At the rev-vdW-DF2 level, SnMoSe4 (P3m1, no. 156) (at 4 GPa) shows a volume of 21 Å³/atom.
At the PET-OMat-S (machine-learned potential) level, Sb2TiFeO6 (Pmm2, no. 25) (remark: not the ground state) shows a volume of 14 Å³/atom.
According to rVV10, HfV (P-6m2, no. 187) has a net magnetic moment of 0.6 μB/atom.
According to HSE06@PBE, CsLiH4SO5 (Cm, no. 8) (+3% biaxial strain in the (001) plane) has a calculated band gap of 5.4 eV.
According to CHGNet 0.3.0 (machine-learned potential), CuAlCr4S8 (F-43m) (+1.5% biaxial strain in the (001) plane, other dimensions held) has an energy relative to the unstrained cell of 3.761 meV/atom and a mean in-plane stress, positive in tension of 2.247 GPa.
According to PBE, SiGe3O8 (Immm, no. 71) (-2% biaxial strain in the (001) plane) has a hole mass (harmonic mean over directions) of 1.292 m_e, an energy relative to the unstrained cell of 16.73 meV/atom and a mean in-plane stress, positive in tension of -14.47 GPa.
According to PBE, ScGaAlN3 (Cmcm, no. 63) has a hole mass (harmonic mean over directions) of 0.499 m_e and an energy relative to the I4mm order of 16.41 meV/atom.
At the SevenNet-l3i5 (machine-learned potential) level, GaAl5PAs5 (P3m1, no. 156) (-1.5% biaxial strain in the (0001) plane) shows an energy relative to the unstrained cell of 2.250 meV/atom and a mean in-plane stress, positive in tension of -1.342 GPa.
At the rSCAN level, TaNbO5 (Pmc21, no. 26) shows a calculated band gap of 3.2 eV.
According to AM05, La2NiIn5Ga5 (I-4m2) (remark: doubtful: it includes the strain energy of another functional's geometry) has a formation energy of -0.3 eV/atom.
At the rev-vdW-DF2 level, CdSnO2 (P4mm, no. 99) shows a calculated band gap of 0.6 eV.
According to PBEsol, α-CsPbI3 (Pm-3m) has a formation energy of -1.2 eV/atom. In experiments on CsPbI3 (Pnma), the formation enthalpy is -538.9 kJ/mol (solution calorimetry in DMSO).
According to PET-OMat-S (machine-learned potential), MnFeAgGe (F-43m, no. 216) has a lowest optical phonon at the zone centre (negative if imaginary) of 138.7 cm⁻¹.
According to revPBE, V2Se5 (I4/mmm, no. 139) (at 6 GPa) has a volume of 30 Å³/atom.
According to WC, α-caesium tin iodide (Pm-3m, no. 221) (+2.4% uniaxial strain along [111], other dimensions held) has a uniaxial stress, positive in tension of 0.523 GPa.
At the PBEsol level, Co2Al5 (P63/mmc) (+0.8% biaxial strain in the (0001) plane) shows a volume of 14 Å³/atom. When unstrained Co2Al5 (P63/mmc) is measured, the volume is 13.67 Å³/atom (diffraction).